{"compound": "magnesium silicon diphosphide", "space_group": "Pna21, #33", "method": "HSE06 hybrid DFT", "electronic dielectric constant": 7.41, "index of refraction": 2.72, "birefringence": 0.053, "normal-incidence reflectance below the band gap": 0.214, "electronic polarizability [Å³ per formula unit]": 13.6, "measured": "MgSiP2 (I-42d): electronic permittivity 7.622 (single crystal, along c, ellipsometry)"}
{"compound": "K3BP2", "space_group": "C2/c, #15", "system": "calculated at 300 K", "method": "r²SCAN+rVV10", "phonon thermal conductivity along the a axis [W/m·K]": 1.2, "LTC along the b-axis [W/m·K]": 0.86, "κ_L along c [W/m·K]": 1.3}
{"compound": "LiGdO2", "space_group": "Pnma, #62", "system": "calculated at 300 K", "method": "r2SCAN meta-GGA", "lattice heat conductivity [W/m·K]": 4.7, "k_L (no isotope scattering) [W/m·K]": 4.7, "κ_L at 100 nm grain size [W/m·K]": 3.1, "lattice thermal diffusivity [mm²/s]": 1.8, "volumetric heat capacity at constant volume [MJ/(m³ K)]": 2.57, "mode-heat-capacity-weighted average anharmonic linewidth as a percentage of frequency": 5.2}
{"compound": "WC-type zirconium monotelluride", "method": "r²SCAN + SOC", "remark": "The undoped crystal's own electrons and holes change the coefficient by 10 μV/K or more up to 10²⁰ per cm³ at 300 K, up to 10²⁰ at 600 K and up to 10²¹ at 900 K, and the second set's often at heavier doping and lower temperature too. Those values hang on the overlap, and on giving electrons and holes the same relaxation time. r2SCAN can close a real gap. HSE06 gives these bands no gap", "undoped electrical conductivity over relaxation time at 300 K [×10¹⁸ per Ω m s]": 19, "undoped electrical conductivity over relaxation time at 600 K [×10¹⁸ per Ω m s]": 24, "undoped electrical conductivity over relaxation time at 900 K [×10¹⁸ per Ω m s]": 31}